Simulation summary

Calculations on Ti2Au5As2 in Cmcm with r2SCAN+rVV10 yield a V/N of 17.4 Å³/atom.
Calculations on AgTiNbO5 in Cm with r2SCAN+rVV10 yield a V/N of 12.5 Å³/atom.
Calculations on NaMn<sub>3</sub>CrSe<sub>5</sub> in Ama2 with HSE yield a total magnetic moment per atom of 0.00 μ_B/atom.
Calculations on Mn<sub>2</sub>GeTaSe<sub>6</sub> in Pm with r2SCAN+rVV10 yield a density ρ of 6.19 g/cm³, a signed distance to the hull of all other phases (positive above) of 35 meV per atom, a cohesive energy of 4.26 eV atom⁻¹ and a D(E<sub>F</sub>) of 0.13 per eV per atom.
Calculations on Sc<sub>2</sub>Se<sub>3</sub> in R-3c with r2SCAN+rVV10 yield a V/N of 24.0 Å³/atom.
Calculations on MnPtO<sub>4</sub> in I4<sub>1</sub>md with BEEF-vdW yield a formation energy of -1.04 eV atom⁻¹.
Calculations on Na<sub>4</sub>CdO<sub>3</sub> in Imm2 with GW (G0W0 from HSE06) yield a calculated band gap of 3.90 eV.
With r²SCAN, we obtain for wurtzite-derived Mg2SbN3 in Cmc21 a formation energy of -0.53 eV atom⁻¹.
Calculations on BiGaZrO5 in C2 with r2SCAN+rVV10 yield a V/N of 12.8 Å³/atom.
Calculations on LiFeSe<sub>2</sub> in I-42d with HSE yield a calculated band gap of 2.18 eV.
Calculations on Ni<sub>2</sub>S<sub>3</sub> in Pmn2<sub>1</sub> with r2SCAN+rVV10 yield a formation energy of -0.43 eV atom⁻¹.
With r²SCAN, we obtain for WCu in P-3 a density ρ of 14.86 g/cm³, a signed distance to the hull of all other phases (positive above) of 61 meV per atom, a cohesive energy of 5.87 eV atom⁻¹ and a D(E<sub>F</sub>) of 0.37 per eV per atom.
With r²SCAN, we obtain for Pd3Ge in I4/mmm a density ρ of 11.04 g/cm³, a cohesive energy of 4.36 eV atom⁻¹ and a D(E<sub>F</sub>) of 0.349 per eV per atom.
With r2SCAN+U, we obtain for Ba<sub>2</sub>MnF<sub>7</sub> in P2<sub>1</sub>/c a formation energy of -3.67 eV atom⁻¹.
With r2SCANh, we obtain for BaTiS<sub>3</sub> in Pnma a formation energy of -1.99 eV atom⁻¹.
Calculations on Y<sub>2</sub>MoO<sub>5</sub> in Immm with r²SCAN yield a V/N of 12.8 Å³/atom.
With HSE, we obtain for CuFeSc<sub>2</sub>O<sub>5</sub> in P-6m2 a V/N of 12.0 Å³/atom.
With r²SCAN, we obtain for YHfSi in P4/nmm a density ρ of 7.29 g/cm³, a cohesive energy of 5.73 eV atom⁻¹ and a D(E<sub>F</sub>) of 0.588 per eV per atom.
With r2SCAN+rVV10, we obtain for Cd<sub>2</sub>AsSe<sub>4</sub>F in P1 a V/N of 25.2 Å³/atom.
Calculations on scheelite-type HoVO<sub>4</sub> with r2SCAN, harmonic yield a lowest zone-center optical phonon frequency from r2SCAN (imaginary modes shown as negative) of 117 1/cm, a highest Γ-point phonon frequency without LO-TO splitting (r2SCAN) of 849 1/cm, a lowest r2SCAN phonon frequency at zone-boundary points q = G/2 (negative if imaginary) of 77 1/cm, a frequency of the leading phonon instability in r²SCAN (negative, 0 if no mode is unstable) of 0 1/cm, a maximum phonon frequency (r2SCAN) of 921 1/cm and an average phonon frequency (r2SCAN) of 388 1/cm. Measurements on HoVO4 (I41/amd) find a highest zone-centre phonon of 891 cm⁻¹ (Raman).
Calculations on LaInGa2O6 in P212121 with r²SCAN yield a formation energy of -2.38 eV atom⁻¹.
With r2SCAN+rVV10, we obtain for KCdOF in P6<sub>3</sub>mc a bulk modulus B of 60 GPa.
With r2SCAN+DMFT at 600 K, paramagnetic, we obtain for K3Ca2Ni4Fe2O16 in P-3m1 (double counting: following, bands: r2scan, kelvin: 600) a gap in the paramagnetic DMFT spectral function of 0.0 eV, a long-time local moment from DMFT of 1.58 μB and an equal-time local moment from DMFT of 2.2 μB.
Calculations on Fe<sub>3</sub>Ti<sub>2</sub>SiO<sub>10</sub> in P1 with r2SCAN+U yield a bulk modulus B of 116 GPa.